First-principles data

matlockite-type SrClF | r2SCAN+D3 | incompressibility: 57 GPa [measured: bulk modulus 53.7 GPa]
δ-AlO(OH) (Pmn2$_1$) | r2SCAN+D3 | aggregate shear modulus: 153 GPa | E (polycrystalline average): 357 GPa | polycrystalline Poisson's ratio ν: 0.169 | elastic constant C$_{11}$: 443 GPa | elastic constant C$_{12}$: 74.3 GPa | elastic constant C$_{13}$: 103 GPa [measured: shear modulus 145.2 GPa (single crystal, Brillouin scattering)]
cubic Laves phase ZrMo$_2$ | BEEF-vdW, with its ensemble's spread | formation enthalpy: -0.13 eV/atom [measured: formation enthalpy -17.4 kJ/mol (powder, high-temperature direct synthesis calorimetry)]
half-Heusler TiPtSn (F-43m) | HSE06 | calculated smallest direct band-gap energy E$_g$,dir: 2.21 eV
cubic BaZrO$_3$ (Pm$\bar{3}$m) | optB86b-vdW | incompressibility: 159 GPa
scheelite-type BaWO$_4$ (I4$_1$/a), using the r²SCAN-relaxed structure | G0W0 from HSE06 | calculated energy band gap: 7.69 eV
C14 HfAl$_2$ | r²SCAN | a-axis length: 5.232 Å | cell parameter along the c axis: 8.645 Å [measured: a = 5.25, c = 8.68 Å]
chalcopyrite CuFeS$_2$ | rVV10 | cell volume per atom: 18.2 Å^3/atom [measured: volume 18.22 Å³/atom (diffraction)]
tetragonal spinel LiZnNbO$_4$ | PBE+D3 | formation enthalpy: -2.27 eV/atom
tetragonal Th$_3$Si$_2$ (P4/mbm) | OFR2 | cell volume per atom: 25.1 Å^3/atom [measured: volume 25.50 Å³/atom (diffraction)]
distorted inverse spinel LiCuVO$_4$ | revPBE (remark: it relaxed far from the starting structure; of the electrons alone, at long wavelengths) | optical index n: 2.32 | birefringence: 0.563
sillenite-type Bi$_{12}$SiO$_{20}$ | rev-vdW-DF2 | calculated energy band gap: 2.37 eV [measured: band gap 3.25 eV (298 K)]
CdSb-type ZnSb, using the r²SCAN-relaxed structure | HSE06 with spin-orbit coupling | calculated energy band gap: 0.56 eV [measured: band gap 0.56 eV (298 K, from conductivity slope or optical absorption edge, not stated which)]
NaCl-type HfC | rVV10 | cell volume per atom: 12.8 Å^3/atom
orthorhombic Rb$_2$AgVS$_4$ (Fddd) | RPBE | cell volume per atom: 32.8 Å^3/atom [measured: volume 28.16 Å³/atom (diffraction)]
UO2 (Fm-3m) | HSE06+D3 | calculated energy band gap: 2.39 eV [measured: band gap 2.3 eV]
T′-phase Nd$_2$CuO$_4$, using the r2SCAN+U-optimized structure | PBEsol-1/2 (remark: 4f levels left out) | calculated smallest direct band-gap energy E$_g$,dir: 0.78 eV
full-Heusler Ru$_2$TiSn | vdW-DF-cx | cell volume per atom: 15.1 Å^3/atom
ferruccite (NaBF$_4$) (Cmcm) | revPBE | formation enthalpy: -2.87 eV/atom [measured: formation enthalpy -1844.7 kJ/mol (298 K)]
CsMnBr3 (P63/mmc) | r2SCAN+U+rVV10 | formation enthalpy: -1.64 eV/atom
zinc-blende AlAs (F-43m), on the r2SCAN structure | an optimally tuned hybrid with spin-orbit coupling | calculated smallest direct band-gap energy E$_g$,dir: 3.08 eV [measured: smallest direct gap 3.0 eV (approximate)]
tetragonal GdRh$_2$Si$_2$ (I4/mmm) | r2SCANh (remark: in its own antiferromagnetic order) | net magnetic moment μ: 0.00 μ_B/atom
FeB-type TiSi (Pnma) | PET-OMATPES (a learned potential that was trained on r2SCAN), at its own relaxed structure and not DFT's | formation enthalpy: -0.79 eV/atom [measured: formation enthalpy -164.6 kJ/mol (298 K)]
FeSiO$_3$ orthopyroxene | r2SCAN+D3 (remark: D3 may have made this false) | formation enthalpy: -2.35 eV/atom [measured: formation enthalpy -1195.2 kJ/mol, or -2.4775 eV/atom (ferrosilite, 298.15 K)]
cubic BaF$_2$ | HSEsol (remark: without LO-TO splitting) | highest phonon wavenumber at q = 0 (without LO–TO splitting): 246 cm^-1 [measured: highest zone-centre phonon 240.9 cm⁻¹ (fluorite, single crystal, 300 K, Raman spectroscopy)]
omeiite (OsAs$_2$) (Pnnm) | r2SCAN-L | a-axis length: 5.452 Å | lattice parameter b: 6.250 Å | cell parameter along the c axis: 3.061 Å [measured: a = 5.406, b = 6.175, c = 2.994 Å (298 K, diffraction, on the paper's own axes)]
rock-salt SrSe (Fm$\bar{3}$m) | r²SCAN | formation enthalpy: -2.38 eV/atom [measured: formation enthalpy -385.8 kJ/mol (298 K)]
tetragonal Cs$_2$PdSe$_8$ (I4$_1$/acd), r2SCAN+rVV10 optimized structure | r2SCANh | calculated energy band gap: 1.98 eV
cubic SiI$_4$ (Pa$\bar{3}$) | HSEsol | calculated smallest direct band-gap energy E$_g$,dir: 3.89 eV
C15 ZrCo$_2$ | r2SCAN0 | formation enthalpy: -0.23 eV/atom [measured: formation enthalpy -107 kJ/mol (298 K, direct synthesis calorimetry)]
K2SiO3 (P21/c) | r2SCANh | formation enthalpy: -2.54 eV/atom [measured: K2SiO3 (phase not stated): formation enthalpy -365.9 kcal/mol (298 K)]
hexagonal LaBr$_3$ | r2SCAN0 | a-axis length: 8.059 Å | cell parameter along the c axis: 4.505 Å [measured: a = 7.97, c = 4.51 Å (Y(OH)3 type)]